1. orthorhombic CuBaLiTe2(103) slab (Fddd): r²SCAN specific surface energy 0.28 J m⁻²
2. orthorhombic CoTe2 (Pnnm): r²SCAN bulk modulus K 75 GPa
3. cubic Rh2CdS4(100) slab (Fd-3m), a different cut: r²SCAN (remark: may be polar) specific surface energy 1.05 J m⁻²
4. monoclinic TiP2O7 (P2_1/c): r²SCAN+rVV10 atomic volume 12.4 Å3/atom
5. rhombohedral Al4Cu5Ni (R-3m): r²SCAN crystallographic density Dx 6.54 g cm⁻³, formation energy with respect to competing phases 23 meV per atom, cohesive energy per atom 4.16 eV per atom, electronic density of states at the Fermi level N(EF) 0.22 per eV per atom
6. rhombohedral Y2CClF (R3m): r²SCAN+rVV10 ΔHf -2.27 eV per atom
7. tetragonal Al4Gd2CaSiO12 (I4_1/acd): an estimate of Ce³⁺'s light (r²SCAN+U ΔSCF and a learned potential's force constants) predicted Stokes shift ΔS of the Ce³⁺ activator 0.29 eV, est. emission FWHM per band (Ce³⁺ doublet, 300 K) 233 meV
8. YAu3 (Cmcm), (111) surface: r²SCAN specific surface energy 1.08 J m⁻²
9. monoclinic Sc3SiSe2(10-1) slab (C2/c): r²SCAN+rVV10 vacuum work function 3.56 eV
10. triclinic Nb2BeRb4Te8 (P-1): a learned potential, on slabs that it relaxed and DFT didn't area-weighted surface energy of the Wulff shape (MLIP-relaxed slabs, no DFT relaxation) 0.18 J m⁻², area fraction of the dominant facet family in the Wulff shape (MLIP-relaxed slabs, no DFT relaxation) 29 %, flatness of the Wulff construction from slabs optimized with a machine-learned interatomic potential and not with DFT 1.12, elongation of the equilibrium crystal shape from slabs relaxed with a machine-learned potential rather than DFT 1.32, Wulff shape sphericity (MLIP-relaxed slabs, no DFT relaxation) 0.87
11. orthorhombic InSb3S6 (Cmc2_1): the Wannier-Mott model (on r²SCAN's masses and permittivity) (remark: by the Wannier-Mott model) calculated exciton binding energy included in the optical gap 0.05 eV
12. monoclinic Be5Ag8Li2Ge4SiS20 (C2): HSE06 calculated Eg 3.01 eV